Calculated properties

r2SCAN gives monoclinic sodium hydrogen selenide in Cc, No. 9 an electronic permittivity by r2SCAN of 2.72. r2SCAN+U predicts that Ba2HfMoO6 in P4/mmm has a formation energy of -3.17 eV/atom. r2SCAN+rVV10 predicts that tetragonal lead bromide in P4/nmm, No. 129 has a calculated least direct gap of 3.06 eV. Experiment gives PbBr2 (Pnma) a band gap of 4.1 eV (8 K, two-photon excitation spectroscopy). r2SCAN+rVV10 gives rhombohedral intermetallic LiCa4 in R-3m, No. 166 a density of 1.41 g/cm³ and a cohesive energy of 2.05 eV/atom. HSE06 predicts that huntite-type yttrium gallium borate in R32, No. 155 has a magnetic moment of 0.00 μB/atom. r2SCAN gives orthorhombic selenium dioxide in Cmce, No. 64 a formation energy of -0.68 eV/atom. Experiment gives SeO2 (tetragonal, P42/mbc) a formation enthalpy of -225.4 kJ/mol (298.15 K). r2SCAN gives VRuIrZn in P4/nmm a magnetic moment of 0.00 μB/atom. r2SCAN predicts that tetragonal potassium sodium niobium oxide KNa2NbO4 in I-42m, No. 121 has a density of 3.14 g/cm³, an energy above competing phases of 16 meV/atom and a cohesive energy of 5.00 eV/atom. r2SCANh gives hexagonal lanthanum silver tin sulfide La3AgSnS7 in P63, No. 173 a calculated least direct gap of 3.11 eV, a calculated band gap with spin-orbit coupling of 2.98 eV, a density of 5.02 g/cm³ and an energy above competing phases of -22 meV/atom. In experiments on La3AgSnS7 (P63), the density is 5.158 g/cm³ (hexagonal, X-ray density). r2SCAN predicts that Na4Al2Si4O13 in I-42m has a formation energy of -2.78 eV/atom. HSE06 gives orthorhombic Ba2InBSe5 in Pmc21, No. 26 a calculated least direct gap of 2.29 eV. r2SCAN gives tetragonal ordered In0.8Ga0.2P in I-4, No. 82 a magnetic moment of 0.00 μB/atom.